moganite (silica); GGA-PBEsol; low-frequency dielectric constant: 4.6; vs measured: SiO2 (phase not stated): static permittivity = 3.9
Co-Rh-Ni-Zn compound Co2RhNi3Zn6 (space group Immm); DFT-LDA (remark: doubtful: it includes the strain energy of another functional's geometry); formation energy: -0.23 eV per atom
ZrNb3C2N2 (space group P4/mmm); GGA-PBEsol; calculated E_gap: 0.00 eV
La-Al compound LaAl (space group Pm-3m); GAM (remark: without LO-TO splitting); maximum zone-center phonon frequency (no LO-TO splitting): 267 cm-1
AcSBr (space group P4/nmm); PET-MAD-S 1.6 (machine-learned potential) (remark: without LO-TO splitting); maximum zone-center phonon frequency (no LO-TO splitting): 242 cm-1
CaIn2PbIBr5 (space group P1); GGA-PBEsol; isotropic aggregate VS: 1.025 km s⁻¹; Debye temperature from elastic constants: 103.9 K
ordered Rb0.75K0.25NaS (space group I4mm); r²SCAN; ρ_calc: 2.611 g/cm^3; mean nearest-neighbour distance: 2.973 Å; lattice constant a: 6.605 Å; lattice parameter c: 15.03 Å; mean interatomic distance between potassium and its 9 nearest neighbouring atoms: 3.464 Å; mean interatomic distance between rubidium and its 9 nearest neighbouring atoms: 3.484 Å
ordered ZnGeP1.5As0.5 (space group C2); N12-SX; average volume per atom: 20.5 Å^3/atom
vanadium molybdenum sulfide VMoS4 (space group Pm), on the lattice of ZrMoS4; SCAN+rVV10; density of states within about 0.2 eV of the Fermi energy: 0.453 states/eV per atom
HgTlInSnI4 (space group Cm); MACE-MPA-0 (machine-learned potential); Voigt–Reuss–Hill shear modulus: 4.40 GPa; aggregate Young's modulus Y (VRH): 10.67 GPa; ω_max(Γ) of the simulation cell: 99.44 cm-1; mixing energy relative to HgTl2SnI4 and HgIn2SnI4 in the C2/m structure: 0.397 meV/atom; ν_VRH: 0.212; longitudinal wave speed cL in a polycrystal: 1.459 km s⁻¹
TiWCN (space group Pmn21); HSEsol; calculated E_gap: 0.00 eV
ordered Mg0.25Cd0.5Zn0.25Se (space group Pmm2); GGA-PBEsol (remark: doubtful); one-third of the trace of the high-frequency dielectric tensor: 6.783; mean κ_lat (T = 300 K): 5.569 W/m·K; average lattice thermal conductivity of the isotopically pure crystal at room temperature: 5.688 W/m·K; isotropically averaged refractive index n(λ → ∞): 2.604
L12-ordered Fe3Pt; HSE; maximum site-projected spin moment: 3.314 μ_B; vs measured: ordered moment = 2.7 μB (for Fe)
IrSiSe (space group P21/c), on the lattice of IrSiTe; B1WC; calculated E_gap: 1.56 eV
CdGa2SiAs4 (space group I-42m); GGA-PBEsol; softest optical mode frequency at q = 0 (negative if unstable): 57.09 cm-1
Mg2ZnCdIn2 (space group P-4m2); vdW-DF-cx (remark: doubtful: it includes the strain energy of another functional's geometry); mixing energy relative to MgZnIn and MgCdIn in the F-43m structure: -0.734 meV/atom
MnTa2O6 (space group C2/m); evGW0@r2SCAN; calculated E_gap: 4.52 eV
palladium platinum germanide PdPtGe (space group F-43m); PET-OMat-S (machine-learned potential); average volume per atom: 17.0 Å^3/atom
rubidium beryllium chloride RbBeCl3 (space group Cmc21), +2.4% uniaxial strain along [001], other dimensions held; r²SCAN; strain energy per atom: 1.837 meV/atom; σ (uniaxial, tension positive): 0.868 GPa
ordered In0.5Al0.5Sb (space group Pmm2); r²SCAN; softest optical mode frequency at q = 0 (negative if unstable): 35.35 cm-1; mean κ_lat (T = 300 K): 12.46 W/m·K; average lattice thermal conductivity of the isotopically pure crystal at room temperature: 12.56 W/m·K
ordered Al0.25Ga0.75P0.5As0.25Sb0.25 (space group Pmm2); MN15-L (remark: doubtful); me*: 0.29 mₑ
rock-salt calcium telluride (space group Fm-3m); PBEsol+SOC; average volume per atom: 31.2 Å^3/atom; vs measured: volume = 31.93 Å³/atom (diffraction)
stannite-type Cu2CdSnTe4; GGA-PBEsol (remark: without LO-TO splitting); maximum zone-center phonon frequency (no LO-TO splitting): 184 cm-1; vs measured: highest zone-centre phonon = 196 cm⁻¹ (powder, Raman)
NaPtPS4 (space group I4/mcm), at 0.5 GPa; DFT-LDA; average volume per atom: 20.7 Å^3/atom
Ta-V-Ga compound TaVGa (space group Imma), +1% biaxial strain in the (100) plane; HSE; average volume per atom: 15.3 Å^3/atom
Nb-Os compound NbOs3 (space group Pm-3m); HSE (remark: without LO-TO splitting); maximum zone-center phonon frequency (no LO-TO splitting): 191 cm-1
chalcopyrite AuInTe2; HSE; average volume per atom: 33.2 Å^3/atom
Ag-In compound Ag5In (space group C2/m); GGA-PBEsol; density of states within about 0.2 eV of the Fermi energy: 0.298 states/eV per atom
MgNiO2 (space group Pmmm), -3% uniaxial strain along [001]; mBJ; maximum site-projected spin moment: 1.717 μ_B
χ-WCo3, +1.5% biaxial strain in the (10-10) plane; r2SCAN+rVV10; density of states within about 0.2 eV of the Fermi energy: 0.537 states/eV per atom; spin polarization near the Fermi level: 13.43 %; maximum site-projected spin moment: 0.892 μ_B
HgSiAsH (space group P3m1), on the lattice of HgSiPH; r2SCAN+rVV10; mean nearest-neighbour distance: 2.065 Å; ⟨d⟩ from the As site to its 3 NNs: 2.306 Å
CsCl-type rhodium aluminide; HSE12; average volume per atom: 13.0 Å^3/atom